compound & space group & system & method & remark & volume [Å³/atom] & observed \\
\hline
Si2CGe & P3m1 & - & DFT (LDA) & - & 14.5 & - \\
Ba2ZrTiO6 & P4/mmm & at 2 GPa & rev-vdW-DF2 & - & 13.9 & - \\
B2 VMn & - & - & DFT (r2SCAN) & - & 11.8 & volume = 12.19 Å³/atom (diffraction) \\
Ti3VO8 & C2/m & - & DFT-PBE & - & 10.5 & - \\
Mo4STe7 & Cm & - & rev-vdW-DF2 & - & 24.5 & - \\
rock-salt NiO & - & - & DFT (r2SCAN) & doubtful & 8.7 & volume = 9.08 Å³/atom (diffraction) \\
Ba2ZnS3 & Pnma & biaxial ε∥ = -0.5%, (001) plane & WC & - & 25.6 & unstrained Ba2ZnS3 (Pnma): volume = 26.74 Å³/atom (diffraction) \\
Ga2AlInN2As2 & P3m1 & - & MACE-MPA-0 (machine-learned potential) & - & 17.8 & - \\